Calculated properties

Within PBEsol, cubic ZrC (at 6 GPa) is found to have a bulk modulus B of 260 GPa. When ZrC (Fm-3m) at ambient pressure is measured, the bulk modulus is 206 GPa (298 K).

GaP (at 0.5 GPa) was studied in PBE+D3 (remark: doubtful), where its electron band mass equals 0.32 m₀. When GaP (zincblende, F-43m) at ambient pressure is measured, the electron mass is 0.35 m_e.

Na4HCl3 (No. 221) was studied in rSCAN (remark: doubtful: it includes the strain energy of another functional's geometry), where its heat of formation equals -1.59 eV atom⁻¹.

Within r2SCAN, Ni3SnIn2 (No. 187) is found to have a cell volume per atom of 17.0 Å³/atom.

InAlPAs (P3m1) (+1.2% biaxial strain in the (0001) plane) was studied in PBEsol, where its out-of-plane strain normal to (0001) equals -0.605 %.

Within r2SCAN, Sr2PbO3 (Immm) is found to have a D_calc of 6.790 g cm⁻³, an average nearest-neighbor distance ⟨d_NN⟩ of 2.321 angstrom, a cell parameter a of 3.468 angstrom, a lattice constant b of 4.382 angstrom, a lattice parameter c of 13.86 angstrom and an average Pb-site bond length (4 nearest neighbors) of 2.286 angstrom.

Within GW (G0W0@PBE), rutile-type SiO2 (-2% uniaxial strain along [110]) is found to have a theoretical energy gap of 8.38 eV. Experiment gives unstrained SiO2 (P42/mnm) an optical gap of 8.75 eV (single crystal, 290 K, optical absorption threshold).

Within PBEsol, layered alpha-LiAlO2 is found to have a theoretical lowest direct band-gap energy E_dir of 6.499 eV.